Simulation summary

Compound  Space group  Case  Theory  Remark  Result  experiment
N5NbTi2Zr2  R3m, No. 160  point defect Nb_Ti^{0} (site 2 of 2), supercell of 40 atoms  DFT-PBEsol  doubtful: the cell isn't fully relaxed  DOS within ~0.4 eV of EF 0.390 states/eV per atom  -
Hf3Li2N6Zr  Cm, No. 8  -  evGW0@r²SCAN  -  theoretical band gap Eg 2.78 eV  -
PtSbAs  P21/c  -  DFT-PBEsol  -  DOS within ~0.4 eV of EF 0.215 states/eV per atom; shear modulus (VRH average) 60.66 GPa; E_Hill 157.2 GPa; Voigt-Reuss-Hill Poisson ratio ν_VRH 0.296; longitudinal sound speed in the polycrystalline material 4.489 km/s; polycrystalline shear wave velocity 2.418 km/s  -
Nb2ReSe8W  Pmm2, No. 25  -  r²SCAN+rVV10  -  unit-cell edge length a 3.409 Å; unit-cell parameter b 12.79 Å; unit-cell parameter c 5.844 Å  -
Ga2SnY5  Fmmm, No. 69  -  vdW-DF3-opt1  -  DOS within ~0.4 eV of EF 1.076 states/eV per atom  -
CoMnNiPd  P42/mmc, No. 131  point defect Al_Co, substituted fraction x = 1/8  DFT-r2SCAN  -  ΔE_sub -1.67 eV  -
Al5N3O3  Pmm2, No. 25  point defect F_O (2-fold site), substituted fraction x = 1/12  r²SCAN+D3(BJ)  -  ΔE_sub 1.90 eV  -
B2 MnNi  Pm-3m, No. 221  -  DFT-r2SCAN  -  unit-cell edge length a 2.922 Å; density ρ 7.566 g cm⁻³; mean nearest-neighbour (NN) spacing 2.530 Å; Ni–neighbour distance averaged over the 8 closest atoms 2.530 Å  a = 2.97 Å (β, cubic, powder, precipitate isolated from aged Fe-Ni-Mn martensite, X-ray diffraction)
HfZrPd12In2  I4/mmm  -  DFT-PBEsol  -  V/N 15.6 Å³/atom  -
ScZrRuIr  F-43m  -  optB88-vdW  -  DOS within ~0.2 eV of EF 0.292 states/eV per atom; shear modulus (VRH average) 77.33 GPa; E_Hill 202.9 GPa; C11 289.3 GPa; C12 125.5 GPa; C44 74.44 GPa  -
Ba3Si6N2O12  P-3  C substituting for N, 1 in 4  PBE0  doubtful  theoretical max. energy gap near EF 3.583 eV  undoped Ba3Si6N2O12 (P-3): optical gap 5.25 eV (powder, Tauc plot with exponent 1/2, diffuse reflectance)
Cs3FH2  I4/mmm, No. 139  point defect Cl_F, substituted fraction x = 1/5  SCAN0  -  theoretical max. energy gap near EF 4.538 eV; theoretical energy gap between occupied and unoccupied states 4.538 eV  -
MgTiO3  P-1  -  MACE-MPA-0 (machine-learned potential)  -  V/N 14.7 Å³/atom  MgTiO3 (R-3): volume 10.25 Å³/atom (diffraction)
(100)-oriented AgGe2Hf surface  P4/nmm, No. 129  7.7 Å thick film  r²SCAN+SOC  -  E_vac − EF 4.58 eV  -
rhombohedral NdOF  R-3m  (0001) surface, 6.5 Å film  r²SCAN+SOC  -  theoretical band gap Eg 1.79 eV  -
TiTaIr2  P4/mmm  -  rMS-RPBEl  -  DOS within ~0.4 eV of EF 0.526 states/eV per atom  -
BrI3Mg2  Pm, No. 6  two-dimensional crystal, number of layers: 3  HSE06+D3  -  ionization potential 6.99 eV  -
Sc2PdAg  P4/mmm  (110) surface, 11.7 Å film  DFT (LDA)  doubtful: it includes the strain energy of another functional's geometry  γ_surf 1.33 J m⁻²  -
Ta3W2N5  Amm2  neutral Ta-on-W antisite (site 1 of 2), 50-atom cell, from the pure elements  DFT-r2SCAN  -  formation energy E_f -2.39 eV  -
Ge6SSnTe6  Cm, No. 8  point defect v_Ge^{0} (site 3 of 6), 42-atom supercell, referenced to the pure elements  optPBE-vdW  doubtful: it includes the strain energy of another functional's geometry  formation energy E_f 0.72 eV  -
I4Ra  P-1, No. 2  point defect Br_I (site 2 of 4), substituted fraction x = 1/24  r²SCAN-L  -  theoretical max. energy gap near EF 1.566 eV; theoretical energy gap between occupied and unoccupied states 1.566 eV  -
LuNb2O8Y  P2, No. 3  point defect v_Nb^{0} (site 2 of 2), supercell of 24 atoms  DFT-r2SCAN  doubtful  largest local spin magnetic moment μ_spin 0.964 μB  -
In7PAs4Sb2  R3m  neutral In vacancy (site 7 of 7), 42-atom cell  DFT-HSE06  doubtful: the moment doesn't fit the electron count, so bands are partly filled on this k-mesh  theoretical max. energy gap near EF 0.336 eV; theoretical energy gap between occupied and unoccupied states 0.000 eV; cell spin magnetic moment 2 μB; largest local spin magnetic moment μ_spin 0.548 μB  -
MgSc5Zn4  P4/mmm  (110) surface, 9.3 Å film  DFT-PBEsol  -  γ_surf 1.40 J m⁻²  -
(001)-oriented Li2O surface  P42/mnm, No. 136  10.7 Å thick film  optB88-vdW  -  CBM depth below vacuum 1.80 eV  -
CdS7Zn6  R3m, No. 160  point defect Bi_Zn (site 2 of 6), substituted fraction x = 1/18  DFT-r2SCAN  -  cell spin magnetic moment 1 μB; largest local spin magnetic moment μ_spin 0.310 μB  -
CSi2  Cm, No. 8  point defect B_C (site 1 of 4), substituted fraction x = 1/12  DFT-PBEsol  doubtful  ΔE_sub -0.70 eV  -
Ga8SSe3Te4  P1, No. 1  point defect Cd_Ga (site 3 of 8), substituted fraction x = 1/16  DFT (LDA)  -  theoretical energy gap between occupied and unoccupied states 0.000 eV  -
CsRb2Au3Sb2  C2/m  -  DFT-r2SCAN  -  median photon energy hν for optical transitions 3.181 eV  -
(010)-oriented CaPtSi surface  Pnma, No. 62  6.5 Å thick film  rev-vdW-DF2  -  γ_surf 1.24 J m⁻²  -
Hg4Mg8SSe4Te7  P3m1, No. 156  -  DFT-r2SCAN  doubtful: it includes the strain energy of another functional's geometry  HgMg2S2Se–HgMg2Te2Se mixing energy (P3m1 endmembers as reference) 0.591 meV atom⁻¹  -
CaIn3Pd4Sr2  P-4m2, No. 115  point defect v_Pd^{0} (site 2 of 3), 30-atom supercell, referenced to the pure elements  DFT-HSE06  doubtful: it includes the strain energy of another functional's geometry  formation energy E_f 1.16 eV  -